Computed values

Crystal & Space group & System & experiment & Theory & Atomic volume [A^3/atom] \\
\hline
BaPbTi2O6 & Pmm2 & - & - & DFT-r2SCAN & 12.9 \\
Pt2NiGe2 & Amm2 & at 7.5 GPa & - & DFT-PBEsol & 14.6 \\
SnGeSi10 & Cm & -1.2% biaxial strain in the (001) plane & - & GFN1-xTB (tight binding) & 22.5 \\
ordered Cd0.5Hg0.5S0.5Te0.5 & Pmm2 & -1% biaxial strain in the (001) plane & - & PET-MAD-S 1.6 (machine-learned potential) & 30.1 \\
ordered In0.5Al1.5O3 & Cm & - & - & MACE-MPA-0 (machine-learned potential) & 10.7 \\
half-Heusler HoNiSb & - & - & volume 20.74 Å³/atom (diffraction) & DFT-r2SCAN & 21.2 \\
epsilon-Ag3Sn & - & - & volume 18.49 Å³/atom (diffraction) & DFT-PBE & 19.4 \\
Ga2AlP3 & P3m1 & -1.2% uniaxial strain along [1-100] & - & DFT-PBE & 21.0 \\
Na3TaSe4 & I-43m & - & - & DFT-PBE & 26.6 \\
ordered InAl0.5Ga0.5O3 & Cm & - & - & SevenNet-0 (machine-learned potential) & 12.5 \\
TiSn2S6 & P-3m1 & +1.6% biaxial strain in the (0001) plane & - & CHGNet 0.3.0+D3(BJ) (machine-learned potential) & 21.2 \\
Mn & I-43m & - & volume 12.20 Å³/atom (diffraction) & MEAM (force field) & 12.4 \\
CdCu4S5 & R3m & - & - & BLYP & 20.8 \\
Rb3CrBr6 & I4/mmm & at 4 GPa & - & DFT-PBEsol & 32.9 \\
rock-salt InAs & Fm-3m & - & InAs (F-43m): volume 27.79 Å³/atom (diffraction) & DFT-PBE & 23.8 \\
PbGe2C & P-6m2 & - & - & DFT-PBE & 21.7 \\